[DFT-PBE] C15 Zn2Hf [Fd-3m, no. 227]: lattice parameter a = 7.349 Å; vs expt.: a = 7.32 Å (diffraction)
[MS2] ferrosilite (iron(II) metasilicate) [Pbca, no. 61]: lattice parameter a = 5.241 Å, b lattice parameter = 18.441 Å, c = 9.103 Å; vs expt.: a = 5.237, b = 18.418, c = 9.078 Å (297 K, diffraction, on the paper's own axes)
[r2SCAN+rVV10] Pd3Gd [Pm-3m, no. 221]: lattice parameter a = 4.093 Å; vs expt.: a = 4.08 Å (diffraction)
[revPBE+D3] monazite-type samarium(III) phosphate: lattice parameter a = 6.374 Å, b lattice parameter = 6.914 Å, c = 8.078 Å, unit cell parameter beta = 126.18 deg; vs expt.: b = 6.888 Å (diffraction, on the paper's own axes)